First-principles data

DFT (r2SCAN) predicts that Ti2FeIr2PdAl2 (P-4m2) (-1% equibiaxial strain in (001)) has a net moment of 0.1 μB/atom.

In the lab, GaP (P63mc) shows a band gap of 2.19 eV (nanostructure, film, 10 K, photoluminescence excitation). GW (G0W0@HSE06) predicts that wurtzite gallium phosphide (P6_3mc) (-2.25% equibiaxial strain in (11-20)) has a calculated band gap of 2.0 eV.

MACE-MPA-0 (machine-learned potential) predicts that Sc2PSe (P4/mmm) (remark: without LO-TO splitting) has a top optical phonon of 277 cm-1.

rVV10 gives Ga3B2As5 (Imm2) (remark: doubtful: it includes the strain energy of another functional's geometry) an energy of formation of 0.0 eV/atom.